Simulation summary

Ge2SbGaTe5 in P3m1 (P3m1 order with 40% unlike pairs) was studied in DFT-LDA, where its volume per atom equals 27 Å^3/atom.
Within WC, AgCu2Al in F-43m is found to have a volume per atom of 14 Å^3/atom.
Within r2SCAN meta-GGA, ZnCd2MgTe4 in Pm (under an applied pressure of 4.5 GPa) is found to have a volume per atom of 30 Å^3/atom.
AuPd6Mg in P4/mmm was studied in EAM (force field), where its volume per atom equals 16 Å^3/atom.
Within PET-OMat-S (machine-learned potential), NbCrS4 in Cmmm is found to have a volume per atom of 19 Å^3/atom.
Within r2SCAN meta-GGA, CdMgSSe in P3m1 (ε_biax = -0.8% in the (10-10) plane) is found to have a volume per atom of 26 Å^3/atom.
WHfO5 in Pmn2_1 (-3.6% strain applied along the [100] axis) was studied in GGA-PBE, where its volume per atom equals 14 Å^3/atom.
Bi2CuO6 in P4_2/mnm was studied in r2SCAN meta-GGA, where its volume per atom equals 13 Å^3/atom.
TiSnS4 in I-4m2 (at 4.5 GPa) was studied in GGA-PBE, where its volume per atom equals 23 Å^3/atom.
vacancy-ordered double perovskite cesium hexachlorostannate was studied in DFT-LDA, where its volume per atom equals 28 Å^3/atom. Experimentally, Cs2SnCl6 (Fm-3m) has a volume of 30.77 Å³/atom (diffraction).
Within WC, ordered Cd0.25Zn0.75Te in Cm (ε_biax = -1.5% in the (001) plane) is found to have a volume per atom of 30 Å^3/atom.
Within GGA-PBE, HfSnO4 in P21/c is found to have a volume per atom of 13 Å^3/atom.
Within MACE-MPA-0 (machine-learned potential), CrMo2Ta3N6 in P3m1 (ε_biax = +0.5% in the (0001) plane) is found to have a volume per atom of 10 Å^3/atom.
rocksalt tantalum carbide in Fm-3m (ε_biax = +0.75% in the (110) plane) was studied in GGA-PBEsol, where its volume per atom equals 11 Å^3/atom. Experiment gives unstrained TaC (Fm-3m) a volume of 11.04 Å³/atom (diffraction).
InGa3P3As in Cm (-2% biaxial strain in the (001) plane) was studied in GGA-PBEsol, where its volume per atom equals 21 Å^3/atom.
Within GGA-PBEsol, PbZrBa2O6 in P4/mmm is found to have a volume per atom of 15 Å^3/atom.
ordered Mg0.5Zn0.5O in Pmmn (ε_biax = -1% in the (010) plane) was studied in GGA-PBEsol, where its volume per atom equals 9 Å^3/atom.
Within PET-MAD-S 1.6+D3(BJ) (machine-learned potential), Pt3S2Se4 in C2/m (remark: doubtful: it relaxed to a cell whose proportions differ from the given one's by over 8%) is found to have a volume per atom of 20 Å^3/atom.
Within GGA-PBE, Ga3CoBa2 in Fmmm is found to have a volume per atom of 28 Å^3/atom.
Within rev-vdW-DF2, CrPI in P-6m2 is found to have a volume per atom of 24 Å^3/atom.
Within MACE-MPA-0+D3(BJ) (machine-learned potential), ZnSnPSb in I212121 is found to have a volume per atom of 26 Å^3/atom.
Within r2SCAN meta-GGA, Nb3Zr2C2N3 in I4mm is found to have a volume per atom of 12 Å^3/atom.
ZrPbO2Se in P4/mmm was studied in PET-OMat-S (machine-learned potential), where its volume per atom equals 19 Å^3/atom.
Within GGA-PBEsol, NbPb2ScO6 in Pmm2 (+1% strain applied along the [010] axis) is found to have a volume per atom of 14 Å^3/atom.
CdMnZnS3 in Imm2 (+1.5% biaxial strain in the (001) plane) was studied in GGA-PBEsol, where its volume per atom equals 21 Å^3/atom.
Al4P3As in Amm2 was studied in r2SCAN meta-GGA, where its volume per atom equals 21 Å^3/atom.
MgZn2O3 in P-3m1 was studied in MACE-MPA-0 (machine-learned potential), where its volume per atom equals 10 Å^3/atom.
Within r2SCAN meta-GGA, TiGe in P6_3/mmc is found to have a volume per atom of 21 Å^3/atom.
Within MACE-MPA-0+D3(BJ) (machine-learned potential), ordered MoSe1.5Te0.5 in Pmm2 (ε_biax = -1.5% in the (010) plane) is found to have a volume per atom of 21 Å^3/atom.
ScBi2FeO6 in C2/m was studied in PET-OMat-S (machine-learned potential), where its volume per atom equals 14 Å^3/atom.
ZrMoMn2Ru4 in R-3m (-0.75% biaxial strain in the (0001) plane) was studied in GGA-PBEsol, where its volume per atom equals 14 Å^3/atom.
AlBNAs in P-6m2 was studied in PET-OMat-S+D3(BJ) (machine-learned potential), where its volume per atom equals 17 Å^3/atom.